Simulation summary

With hybrid DFT (HSE06), we obtain for LaTi2Zn (P4mm) an average volume per atom of 21 A^3/atom. Calculations on orthorhombic GaRhLa2 (Amm2, No. 38) with DFT-PBEsol yield an average volume per atom of 24 A^3/atom. With B3LYP, we obtain for monoclinic AlGa3NAs3 (Pm, No. 6) (-0.5% isotropic strain within the (001) plane) an average volume per atom of 20 A^3/atom. Experiment gives SnO2 (P42/mnm) a volume of 11.91 Å³/atom (diffraction). With PET-OMat-S (machine-learned potential), we obtain for anatase-type SnO2 an average volume per atom of 14 A^3/atom. With SCAN+rVV10, we obtain for monoclinic ZrSnS2Te2 (Cm, No. 8) an average volume per atom of 28 A^3/atom. Calculations on Na7LiO4 (P-43m) with DFT-PBEsol yield an average volume per atom of 13 A^3/atom. Calculations on tetragonal AlWNbTi (P4mm, No. 99) (at p = 7.5 GPa) with DFT (LDA) yield an average volume per atom of 15 A^3/atom. Calculations on Ti3Ir2AgGaAl2 (Amm2) with DFT (r2SCAN) yield an average volume per atom of 15 A^3/atom.